Calculations on orthorhombic SrH2Cl4 (Fdd2) with r²SCAN yield a ΔEf of -1.51 eV atom⁻¹. Calculations on trigonal Bi4AsSe7 (P-3m1) with rev-vdW-DF2 yield a magnetic moment per atom of 0.00 μB per atom. With HSE, we obtain for corundum-type Mg4Ta2O9 (remark: without LO-TO splitting) a highest Γ-point phonon frequency of 830 cm^-1. In experiments on it, the highest zone-centre phonon is 823 cm⁻¹ (powder, 84 K, Raman scattering). Calculations on tetragonal CuMnInSe3 (P-4) with r2SCAN+rVV10 yield a ΔEf of -0.66 eV atom⁻¹.